Computed values

SrLaMgTaO6 (Pc)
functional: r2SCAN
volumetric mass density: 6.90 g cm⁻³
energy relative to competing phases: -10 meV/atom
cohesive energy: 6.65 eV per atom

Ga3SiCN3 (Pm)
functional: r2SCAN
calculated bandgap: 0.85 eV

Nb3W2Mo4 (I4/mmm), slab: large
functional: r2SCAN
remark: +3.37 eV on another face
r²SCAN adsorption energy difference ΔE_C* − ΔE_O*: 2.78 eV

Ba2Zn2(PO4)2(TeO3) (P21/c)
functional: r2SCAN+U, at the ground state's structure
estimated E_C − E_5d(Ce³⁺): 0.67 eV

Bi4GeS7 (P-3m1)
functional: r2SCAN+rVV10
volumetric mass density: 6.26 g cm⁻³
energy relative to competing phases: 55 meV/atom
cohesive energy: 3.36 eV per atom

BaPd5Sb2 (Immm)
functional: r2SCAN
formation energy per atom: -0.58 eV per atom

CsI4 (P21/c), (010) slab
functional: r2SCAN+rVV10
surface energy: 0.23 J m⁻²

Ti10Si3As3 (P-62m)
functional: r2SCAN
formation energy per atom: -0.89 eV per atom

Ti2NbCo3 (Imma)
functional: r2SCAN
volumetric mass density: 7.34 g cm⁻³
energy relative to competing phases: 10 meV/atom
cohesive energy: 5.30 eV per atom
DOS at the Fermi level: 0.55 per eV per atom

ScTeSe4 (C2/m), (31-1) slab
functional: rev-vdW-DF2
work function Φ: 5.53 eV

Mg3Ga2O6 (I4/mmm)
functional: r2SCAN
V/N: 10.7 Å3/atom

PrAu2In (Fm-3m), (110) surface
functional: r2SCAN
work function Φ: 3.50 eV

rock-salt RbBr (Fm-3m)
functional: r2SCAN+rVV10
V/N: 40.1 Å3/atom
lab value: volume 40.65 Å³/atom (diffraction)

SiSe2 (P21/c)
functional: r2SCAN with spin-orbit coupling
r2SCAN spin splitting at the valence band maximum: 0.000 meV
r2SCAN k-linear spin-splitting coefficient at the VBM: 0.00 eV Å
relative weight of the Rashba component in the r2SCAN valence-band-edge spin texture: 0.00 %
spin splitting at the bottom of the conduction band with the r2SCAN meta-GGA: 0.000 meV
coefficient of the k-linear term in the conduction-band-edge spin splitting calculated with r2SCAN: 0.00 eV Å

Zr3AlO (Pm-3m), (110) slab
functional: r2SCAN+rVV10
surface energy: 1.79 J m⁻²

FeNi2 (Immm)
functional: r2SCAN
net magnetization: 1.41 μB per atom
lab value: FeNi2 (alloy, Fm-3m): saturation moment per atom 1.444 μB (2 K, SQUID)

CuGa2AsSe2 (I-4m2)
functional: r2SCAN+rVV10
volumetric mass density: 5.52 g cm⁻³
energy relative to competing phases: 13 meV/atom
cohesive energy: 3.62 eV per atom

Sc2SiS (Cmcm), (010) slab
functional: r2SCAN
surface energy: 0.55 J m⁻²

NaCl-type ZnS, (211) slab
functional: r2SCAN
remark: perhaps lowered by a distortion
surface energy: 0.28 J m⁻²

AuScO2 (P63/mmc), (10-10) slab
functional: the study of adsorption in HSE06+D4 (starting from r2SCAN's structures)
energy of adsorption of H2O from the D4-corrected HSE06 hybrid functional: -0.88 eV

FeRhAs4 (P2/m), (110) surface
functional: r2SCAN
remark: on (110), O next to Fe, H to As
DFT-r2SCAN reaction barrier for H2O dissociation from the adsorbed molecular precursor: 0.99 eV
activation barrier E_a for dissociative adsorption of H2O(g) calculated with the r2SCAN functional: 0.54 eV
E_FS(H2O dissociation, adjacent fragments, r²SCAN): 0.08 eV
transition-state energy E_TS for dissociative adsorption of H2O (r²SCAN): 0.542 eV

Ba2Si3O8 (P21)
functional: DD-r2SCANH with spin-orbit coupling
E_g^dir − E_g (DD-r2SCANH): 0.00 eV

ZrTaCo4 (F-43m)
functional: r2SCAN
net magnetization: 0.83 μB per atom

double perovskite NaBa2ReO6
functional: r2SCAN+rVV10
V/N: 14.1 Å3/atom
lab value: volume 14.18 Å³/atom (diffraction)